Calculated properties

## tetragonal WNbSi4 (P4/mmm)
PET-OMAD-S (machine-learned potential) results
elastic constant C44: 150.1 GPa
Poisson's ratio (Hill average): 0.206
longitudinal speed of sound in a polycrystal: 6.870 km/s
transverse speed of sound in a polycrystal: 4.179 km/s
elastic Debye temperature: 572.0 K

## ScRh (R-3m)
PET-OMAD-S (machine-learned potential) results
bulk modulus: 139 GPa

## trigonal GaBPSb (P3m1)
GGA-PBEsol results
hole mass (harmonic mean over directions): 0.234 m_e
shear modulus (Hill average): 65.16 GPa
Young's modulus (Hill average): 158.0 GPa
elastic constant C11: 192.6 GPa
elastic constant C12: 48.84 GPa

## tetragonal AlAgRuPt (I-4m2), lattice fixed to that of TiRuAgAl
GGA-PBEsol results
mean distance to the nearest neighbour: 2.640 Å
mean distance from the Pt site to its 12 nearest neighbours: 2.767 Å

## tetragonal MgNaAs (P4/nmm)
GGA-PBEsol results
density: 2.974 g/cm³
mean distance to the nearest neighbour: 2.777 Å
lattice constant a: 4.376 Å
lattice constant c: 7.128 Å
mean distance from the Mg site to its 4 nearest neighbours: 2.684 Å
expt.: a = 4.417, c = 7.13 Å (diffraction)

## tetragonal GeSiC2 (P-4m2), +1% [001] uniaxial strain
vdW-DF-cx results
hole mass (harmonic mean over directions): 0.405 m_e
energy relative to the unstrained cell: 0.967 meV/atom
uniaxial stress, positive in tension: 2.790 GPa

## face-centered cubic Ti, biaxial ε∥ = +1.6%, (111) plane
MEAM (force field) results
volume: 18.0 Å³ per atom
expt.: unstrained Ti (P63/mmc): volume 17.64 Å³/atom (diffraction)

## rock-salt NaBr (Fm-3m), -0.5% biaxial strain in the (110) plane
GGA-PBEsol results
lowest optical phonon at the zone centre (negative if imaginary): 136.3 cm⁻¹